First-principles data

Compound; Symmetry; Case; Method; Remark; Result; experiment
AuAg; Pm-3m; -; DFT-PBEsol; doubtful: it includes the strain energy of another functional's geometry; relative energy E_rel vs. the CuPt-type polymorph 43.15 meV atom⁻¹; -
Pb2LaTaO6; R-3; -; MACE-MPA-0+D3(BJ) (machine-learned potential); -; "arithmetic mean of the Voigt and Reuss shear moduli 35.72 GPa; Hill-averaged Young's modulus 97.03 GPa; second-order elastic constant C11 159.5 GPa; second-order elastic constant C12 101.5 GPa; second-order elastic constant C13 81.19 GPa; second-order elastic constant C33 179.3 GPa"; -
Ge3C; P-4m2; -; DFT-PBE; -; mean density of states in a window of roughly ±0.2 eV centred on E_F 0.116 states/eV per atom; -
PbGeSi14; P-42m; +1.6% strain applied along the [001] axis; GFN1-xTB (tight binding); -; volume per atom 23 Å^3/atom; -
Hf2GeO6; P-3m1; -; DFT-PBE; -; electron band mass 0.85 m_0; -
NbNi2Ga; P4/mmm; -; DFT-PBEsol; -; "mean density of states in a window of roughly ±0.2 eV centred on E_F 0.682 states/eV per atom; ⟨v_F⟩ 4.496 10⁵ m/s"; -
GaAl2P3; P3m1; -1.6% biaxial strain in the (0001) plane; GFN1-xTB (tight binding); -; "energy difference ΔE with respect to the unstrained lattice 5.185 meV atom⁻¹; average in-plane normal stress (+ tensile, − compressive) -2.534 GPa"; -
Fe2PtCo; Pmm2; -; EAM (force field); -; "arithmetic mean of the Voigt and Reuss shear moduli 42.04 GPa; Hill-averaged Young's modulus 116.6 GPa; Poisson's ratio (Voigt–Reuss–Hill average) 0.387; longitudinal wave speed c_L in a polycrystal 4.225 km s⁻¹; polycrystalline transverse sound velocity 1.814 km s⁻¹; Debye temperature from elastic constants 267.4 K"; -
Cu2InScO4; P2/m; using the Cu2InAlO4 cell parameters; DFT-r2SCAN; -; "nearest-neighbor distance averaged over all atoms 1.854 Å; mean bond length between the Sc site and its 6 nearest neighbours 2.054 Å"; -
ordered Sn0.375Ge0.375Si0.25; Pmm2; +2% strain applied along the [010] axis; DFT-PBEsol; -; "distance from Si to its farthest first-shell neighbor 2.609 Å; mean strain normal to the load axis -0.468 %"; -
ordered Ga0.5Al0.5N; R3m; -; DFT (LDA); -; calculated E_g (direct) 2.885 eV; -
RuFe6; C2/m; -; PET-OMat-S (machine-learned potential); -; "arithmetic mean of the Voigt and Reuss shear moduli 80.64 GPa; Hill-averaged Young's modulus 203.3 GPa"; -
Heusler FeCo2In; Fm-3m; -; PET-OMat-S (machine-learned potential); -; volume per atom 13 Å^3/atom; volume 11.67 Å³/atom (diffraction)
ordered ZnSn0.5Ge0.5N2; Pc; -; DFT-PBE; -; "length of lattice vector a 5.399 Å; b-axis lattice constant 6.670 Å; cell parameter along the c axis 5.699 Å; crystallographic density D_x 6.118 g/cm³; nearest-neighbor distance averaged over all atoms 1.969 Å; β angle of the conventional unit cell 90.06 °"; -
δ-TiN; -; -3% (001) biaxial strain; GFN1-xTB (tight binding); -; volume per atom 9 Å^3/atom; unstrained TiN (Fm-3m): volume 9.49 Å³/atom (diffraction)
KScO2; R-3m; -; DFT (LDA); -; calculated E_g (direct) 4.008 eV; -
TaNb2P3; Immm; -; PET-MAD-S 1.6 (machine-learned potential); -; volume per atom 17 Å^3/atom; -
HfSn; Pnma; -; DFT-PBEsol; -; volume per atom 22 Å^3/atom; HfSn (P213): volume 21.88 Å³/atom (diffraction)
In2NSb; R3m; +0.75% strain applied along the [11-20] axis; DFT-r2SCAN; -; "mean density of states in a window of roughly ±0.2 eV centred on E_F 0.295 states/eV per atom; energy difference ΔE with respect to the unstrained lattice 0.192 meV atom⁻¹; axial stress under uniaxial loading (tensile positive) 0.319 GPa"; -
IrBi3; Im-3; -; DFT-r2SCAN; -; "mean density of states in a window of roughly ±0.4 eV centred on E_F 0.294 states/eV per atom; arithmetic mean of the Voigt and Reuss shear moduli 46.81 GPa; Hill-averaged Young's modulus 118.7 GPa; second-order elastic constant C11 166.6 GPa; second-order elastic constant C12 44.58 GPa; second-order elastic constant C44 39.17 GPa"; -
ordered W0.8Mo0.2; R-3m; -; DFT-PBEsol; -; "mean density of states in a window of roughly ±0.2 eV centred on E_F 0.491 states/eV per atom; isotropically averaged Drude plasma energy 7.715 eV; basal-plane Drude plasma energy ħω_p 7.698 eV; intraband plasma energy for polarisation parallel to the c axis 7.750 eV; mean ρ_0 × λ over crystal directions 7.791 10⁻¹⁶ Ω m²; ρλ perpendicular to the c-axis 7.812 10⁻¹⁶ Ω m²"; -
TaNbS5; Amm2; -; vdW-DF-cx; -; volume per atom 24 Å^3/atom; -
GaAl2Sb2As; P3m1; +3% (10-10) biaxial strain; PBEsol+D3(BJ); without LO-TO splitting; highest phonon wavenumber at q = 0 (without LO–TO splitting) 343 cm-1; -
GaBiO4; P3121; -; DFT-r2SCAN; -; electron band mass 0.42 m_0; -